{"formula": "LaAuIn5", "sg": "P4/mmm", "xc": "PBEsol", "volume [Å³/atom]": 25}
{"formula": "tetragonal SiS2", "sg": "I-42d, #122", "xc": "PBEsol", "volume [Å³/atom]": 22, "expt.": "volume 21.34 Å³/atom (diffraction)"}
{"formula": "tetragonal In2 La1 Sc4 Te4 Y1", "sg": "I4mm, #107", "xc": "PET-OMAD-S (machine-learned potential)", "volume [Å³/atom]": 26}
{"formula": "cubic Au1 Ga1 Ti1", "sg": "F-43m, #216", "xc": "LDA", "volume [Å³/atom]": 18}
{"formula": "tetragonal Nb1 Ni1", "sg": "P4/mmm, #123", "xc": "LDA", "volume [Å³/atom]": 14}
{"formula": "Ti2NbCoIr2Al6", "sg": "Amm2", "xc": "HISS", "volume [Å³/atom]": 14}
{"formula": "monoclinic Li2 Se1 Sn1 Te3 Zn1", "sg": "Cm, #8", "xc": "vdW-DF2", "volume [Å³/atom]": 32}
{"formula": "rhombohedral GeTe", "xc": "PBEsol", "volume [Å³/atom]": 26, "expt.": "GeTe (Fm-3m): volume 26.81 Å³/atom (diffraction)"}
{"formula": "hexagonal Ba3 Ga1 N3", "sg": "P63/m, #176", "xc": "PET-OMat-S+D3(BJ) (machine-learned potential)", "volume [Å³/atom]": 23}
{"formula": "hexagonal Au1 Pt1", "sg": "P63/mmc, #194", "xc": "BLYP", "volume [Å³/atom]": 18}
{"formula": "trigonal Al3 Ni1 Ru2", "sg": "P-3m1, #164", "case": "(0001)-plane biaxial strain: +3%", "xc": "SevenNet-0 (machine-learned potential)", "volume [Å³/atom]": 14}
{"formula": "tetragonal Bi1 O1 P1 Sr4", "sg": "I4mm, #107", "xc": "r2SCAN-L", "volume [Å³/atom]": 29}
{"formula": "orthorhombic Co1 Ni1 Ti1 Zn1", "sg": "F222, #22", "xc": "LDA", "volume [Å³/atom]": 12}
{"formula": "hexagonal Hf1 Ni1 P1", "sg": "P-6m2, #187", "xc": "PET-OMAD-S (machine-learned potential)", "volume [Å³/atom]": 14}
{"formula": "tetragonal Cu1 P1 S3", "sg": "P42/mnm, #136", "case": "under an applied pressure of 6 GPa", "xc": "r²SCAN", "volume [Å³/atom]": 18}
{"formula": "monoclinic Pd3 S3 Se2 W1", "sg": "Cm, #8", "xc": "r²SCAN", "volume [Å³/atom]": 19}